First-principles data

Experiment gives SnTe (Fm-3m) a Poisson's ratio of 0.3 (ultrasonic pulse echo), a longitudinal speed of sound of 3005 m/s and a transverse speed of sound of 1.838 km/s. Experiment gives SnTe (phase not stated) a Debye temperature of 132 K (85 to 250 K, from Mössbauer recoil-free fraction, Mössbauer effect). SnTe (R3m) was studied in PBEsol, where its elastic modulus C44 equals 50.70 GPa, its Poisson's ratio νH in the Hill approximation equals 0.231, its aggregate compressional wave velocity VP equals 3.659 km/s, its transverse elastic wave velocity in the polycrystal equals 2.165 km/s and its Debye temperature from elastic wave velocities equals 227.1 K.

Experimentally, Te (P3221) has a C44 of 31.2 GPa (trigonal, single crystal, constant electric field), a Poisson's ratio of 0.33 (hexagonal), a longitudinal speed of sound of 2610 m/s (hexagonal, 293 K), a transverse speed of sound of 1.41 km/s (polycrystal, 98% dense, ultrasonic pulse-echo) and a Debye temperature of 153 K (low-temperature value). Within PBE+D3(BJ), trigonal Te (P3221) is found to have an elastic modulus C44 of 48.65 GPa, a Poisson's ratio νH in the Hill approximation of 0.234, an aggregate compressional wave velocity VP of 3.286 km/s, a transverse elastic wave velocity in the polycrystal of 1.936 km/s and a Debye temperature from elastic wave velocities of 199.8 K.